BaCuAs [P63/mmc] / r²SCAN / atomic volume 25.1 A^3/atom
FeKBr4 [I41/a] / r²SCAN+rVV10 / atomic volume 32.7 A^3/atom
orthorhombic AlGaPt [Cmm2] / r²SCAN / atomic volume 16.9 A^3/atom
NaCl-type cuprous bromide / r²SCAN+D4 / atomic volume 18.9 A^3/atom; vs expt.: CuBr (F-43m): volume = 23.03 Å³/atom (diffraction)
hexagonal Ir<sub>3</sub>W<sub>2</sub>Ti<sub>3</sub> [P6<sub>3</sub>/mcm] / GGA-PBE / atomic volume 16.4 A^3/atom
triclinic Fe<sub>3</sub>Pb<sub>8</sub>F<sub>24</sub> [P-1] / r²SCAN+U / atomic volume 14.6 A^3/atom; vs expt.: volume = 14.61 Å³/atom (diffraction)
rhombohedral Be<sub>15</sub>Cu<sub>2</sub>Zr<sub>2</sub> [R-3m] / r²SCAN / atomic volume 9.8 A^3/atom
trigonal PtNiF<sub>6</sub> [P-31c] / GGA-PBE / atomic volume 12.3 A^3/atom; vs expt.: PtNiF6 (R-3): volume = 12.00 Å³/atom (diffraction)
Tl2MnF6 [P4/nmm] / r²SCAN+U / atomic volume 17.4 A^3/atom
tetragonal Pt<sub>3</sub>La<sub>5</sub> [I4/mcm] / GGA-PBE / atomic volume 28.0 A^3/atom
LiGdSiTe4 [Pnma] / r²SCAN / atomic volume 33.0 A^3/atom
tetragonal MnTl<sub>2</sub>GeSe<sub>4</sub> [I-42m] / r²SCAN+rVV10 / atomic volume 26.2 A^3/atom
tetragonal ordered K<sub>0.5</sub>Na<sub>0.5</sub>ReO<sub>4</sub> [I-4] / r²SCAN / atomic volume 15.5 A^3/atom
trigonal ZrSr<sub>2</sub>N<sub>2</sub> [P-3m1] / vdW-DF-cx / atomic volume 19.2 A^3/atom
trigonal IrMn<sub>2</sub>Hf<sub>3</sub> [P-3m1] / r²SCAN / atomic volume 17.7 A^3/atom
rhombohedral Zn<sub>6</sub>Sm<sub>2</sub>Sb<sub>7</sub> [R-3m] / r²SCAN / atomic volume 27.7 A^3/atom
hexagonal Al<sub>2</sub>Mg<sub>3</sub>Y<sub>3</sub>Li [P-62m] / GGA-PBE / atomic volume 24.0 A^3/atom
LaLuPt2 [Cmcm] / r²SCAN / atomic volume 22.4 A^3/atom
orthorhombic IrAsS [Pca2<sub>1</sub>] / r²SCAN+rVV10 / atomic volume 16.2 A^3/atom
Hg2Nb2O7 [Fd-3m] / r²SCAN / atomic volume 13.1 A^3/atom
hexagonal Sn<sub>3</sub>Pt<sub>3</sub>Sc<sub>2</sub> [P6<sub>3</sub>/mcm] / r²SCAN / atomic volume 20.4 A^3/atom
orthorhombic ordered CuNI<sub>0.5</sub>Cl<sub>0.5</sub> [Pmn2<sub>1</sub>] / r²SCAN / atomic volume 22.7 A^3/atom
orthorhombic GaLi<sub>3</sub>Rb<sub>2</sub>O<sub>4</sub> [Ibam] / r²SCAN / atomic volume 13.5 A^3/atom
monoclinic HSi<sub>3</sub>O<sub>5</sub>F [Pm] / GGA-PBE / atomic volume 23.6 A^3/atom